Crystal & Symmetry & Functional & Result & measured \\
\hline
LiTi9Co2C9 & P4/mmm & r2SCAN & shear modulus 135 GPa; Young's modulus 335 GPa & - \\
Sc-Ni-Ag-Bi compound ScNiAg$_{3}$Bi$_{3}$ & Pmm2 & r2SCAN+rVV10 & volume 22 Å³/atom & - \\
indium gallium oxide InGaO$_{2}$ & I$\bar{4}$m2 & r2SCAN & formation energy -1.5 eV/atom & - \\
AlOsO4 & C2/m & r2SCAN & largest atomic moment 0.84 μB; magnetisation 0.00 T; lead of parallel spins over the best other order -98.6 meV per magnetic atom & - \\
silver gallium sulfide & R$\bar{3}$m & PBEsol & density 5.87 g/cm³; energy above competing phases 136 meV/atom; states at Fermi level 0.14 per eV per atom & AgGaS2 (chalcopyrite, I-42d): density 4.72 g/cm³ (X-ray) \\
SrV$_{3}$NSe$_{4}$ & Pmmn & HSE06 & largest atomic moment 1.60 μB; magnetisation 0.00 T; lead of parallel spins over the best other order -21 meV per magnetic atom & - \\
Hf3N4 & Cmcm & r2SCAN & formation energy -1.9 eV/atom & - \\
magnesium aluminum telluride MgAl$_{2}$Te$_{4}$ & I$\bar{4}$ & HSE06 & calculated band gap 2.9 eV & - \\
zirconium tantalum carbide ZrTa$_{5}$C$_{2}$ & C2 & r2SCAN & formation energy -0.4 eV/atom & - \\
beryllium nickel hafnium sulfide BeNiHfS$_{4}$ & P3m1 & r2SCAN+rVV10 & volume 18 Å³/atom & - \\
post-perovskite magnesium metasilicate & - & r2SCAN & volume 8 Å³/atom & MgSiO3 (Pbca): volume 10.42 Å³/atom (diffraction) \\
OI-titanium dioxide & - & r2SCAN & bulk modulus 247 GPa & TiO2 (rutile, P42/mnm): bulk modulus 211.5 GPa (adiabatic) \\